| compound | space group | case | functional | remark | result | experiment |
|---|---|---|---|---|---|---|
| monoclinic Ga4AlN2AsP2 | Pm | - | vdW-DF-C09 | doubtful: it includes the strain energy of another functional's geometry | energy of mixing from Ga4AlN2P3 and Ga4AlN2As3 in the R3m structure 4.539 meV/atom | - |
| tetragonal RbCaH2F | P4/mmm | Sb_{Ca} defect, 1 of 6 replaced | TM | - | net spin moment of the cell 1 μB; largest spin moment on one atom 0.241 μB | - |
| Ti3Ni | - | (001) surface slab, approx. thickness 8 Å, Cu instead of the outermost Ni | DFT-r2SCAN | - | density of states within about 0.2 eV of the Fermi level 1.406 states/eV per atom | - |
| cubic TaSi3Ge4 | P-43m | - | RPA@r2SCAN | - | formation energy 0.43 eV/atom | - |
| tetragonal Ti2Nb(001) | I4/mmm | thickness t = 4.4 Å | DFT-PBEsol | - | work function 3.34 eV | - |
| tetragonal MoPt3Cu2(110) | P4/mmm | thickness t = 11.7 Å | DFT-HSE06 | - | work function 4.97 eV | - |
| monoclinic CsBiO2 | C2/c | V_{Bi}⁰ defect, 32-atom host supercell, chemical potentials taken from the elemental phases | SOGGA11 | doubtful: it includes the strain energy of another functional's geometry | formation energy 2.86 eV | - |
| hexagonal La7Rh3 | P63mc | Co_{Rh} defect, 1 of 12 replaced | DFT-r2SCAN | - | substitution energy 1.87 eV | - |
| tetragonal CaIrCoSi2(100) | I-4m2 | thickness t = 4.0 Å | DFT-HSE06 | doubtful | work function 4.03 eV | - |
| Au2Cu2Al3InTe8 | C2 | - | vdW-DF3-opt2 | doubtful: it includes the strain energy of another functional's geometry | formation energy -0.23 eV/atom | - |
| orthorhombic Cd2HgS2Se(010) | Imm2 | thickness t = 4.2 Å | PET-MAD-S 1.6 (machine-learned potential) | - | surface energy 0.29 J/m2 | - |
| monoclinic Cu2In2SeS3 | C2 | - | PET-OMat-S (machine-learned potential) | - | transverse speed of sound in a polycrystal 2.206 km/s; elastic Debye temperature 260.5 K | - |
| orthorhombic Ba2AuZn3 | Fmmm | Ga_{Au} defect, 1 of 4 replaced | DFT-r2SCAN | - | lattice constant a 9.207 Å; lattice constant b 9.199 Å; lattice constant c 15.91 Å; mean distance from the doped site to its 3 nearest neighbours 2.590 Å; change in volume per atom -0.095 % | - |
| hexagonal SnTe2 | P63mc | Bi_{Sn} defect, 1 of 8 replaced | vdW-DF3-opt1 | doubtful: it includes the strain energy of another functional's geometry | substitution energy 0.07 eV | - |
| V2W2CN3 | Fmm2 | O substituting for N (next to 4 V and 2 W), 1 in 9 | optPBE-vdW | - | density of states within about 0.4 eV of the Fermi level 0.409 states/eV per atom | - |
| CsNa2H3 | Immm | Ca substituting for Na, 1 in 18 | mBEEF | - | calculated widest gap near the Fermi level 3.201 eV; calculated gap between filled and empty levels 0.094 eV | - |
| hexagonal Au3Ag3Ga | P63/m | Pb_{Ga} defect, 1 of 4 replaced | DFT-HSE06 | - | density of states within about 0.4 eV of the Fermi level 0.243 states/eV per atom | - |
| MgLa3Zn4 | R-3m | (10-10) surface, 5.8 Å film | DFT-r2SCAN | - | density of states within about 0.2 eV of the Fermi level 0.899 states/eV per atom | - |
| cubic Cr23C6 | Fm-3m | Be_{Cr} defect (12-fold site), 1 of 23 replaced | v2-sregTM | - | density of states within about 0.4 eV of the Fermi level 0.811 states/eV per atom | - |
| tetragonal TiW4Si10 | I4/mmm | - | DFT-r2SCAN | - | density of states within about 0.4 eV of the Fermi level 0.184 states/eV per atom | - |
| FeSi-type PdAl | - | W_{Pd} defect, 1 of 16 replaced | DFT-HSE06 | - | substitution energy 3.94 eV | - |
| tetragonal CsCo2Se2 | I4/mmm | Te_{Se} defect, 1 of 10 replaced | DFT-PBEsol | - | density of states within about 0.4 eV of the Fermi level 0.855 states/eV per atom; spin polarisation near the Fermi level 22.36 %; net spin moment of the cell 8.665 μB; largest spin moment on one atom 0.793 μB | - |
| orthorhombic TeO2 | P212121 | Ni_{Te} defect, x_Ni = 25% | GW (G0W0@HSE06) | - | calculated widest gap near the Fermi level 2.862 eV; calculated gap between filled and empty levels 2.862 eV | undoped TeO2 (P41212): band gap = 3.58 eV (powder, 295 K, diffuse reflectance) |
| Ti2Mo2N3 | I4/mmm | (100) surface, 10.5 Å film | SevenNet-l3i5 (machine-learned potential) | - | surface energy 1.44 J/m2 | - |
| cubic LiTiIrSi | F-43m | V_{Li}⁰ defect, 64-atom host supercell, chemical potentials taken from the elemental phases | DFT-HSE06 | doubtful: it includes the strain energy of another functional's geometry | formation energy 1.35 eV | - |
| monoclinic Ga4AlN3P2(100) | C2 | thickness t = 11.5 Å | vdW-DF3-opt2 | - | ionization energy 5.56 eV | - |
| monoclinic Cu2BiO4 | C2/c | Sn_{Bi} defect, 1 of 4 replaced | DFT-r2SCAN | - | density of states within about 0.4 eV of the Fermi level 0.251 states/eV per atom; spin polarisation near the Fermi level 58.07 %; net spin moment of the cell 4.977 μB; largest spin moment on one atom 0.524 μB | - |
| VIr3 | Pm-3m | Mn substituting for Ir, 1 in 24 | DFT-r2SCAN | - | substitution energy 0.28 eV | - |
| Ga3Al2N2P3 | Cm | neutral Ga vacancy (site 2 of 3), 30-atom cell, from the pure elements | r2SCAN+rVV10 | - | formation energy 4.73 eV | - |
| tetragonal ZrTiCu(100) | P4/nmm | thickness t = 4.6 Å | r2SCAN+rVV10 | - | density of states within about 0.2 eV of the Fermi level 1.387 states/eV per atom | - |
| hexagonal TiMoCN | P63mc | S_{N} defect, 1 of 8 replaced | MACE-MPA-0 (machine-learned potential) | - | substitution energy 1.16 eV | - |
| monoclinic MgZnGe3O8 | Cm | H_{i}⁰ defect, 26-atom host supercell, chemical potentials taken from the elemental phases | DFT (LDA) | doubtful: it includes the strain energy of another functional's geometry | formation energy 1.15 eV | - |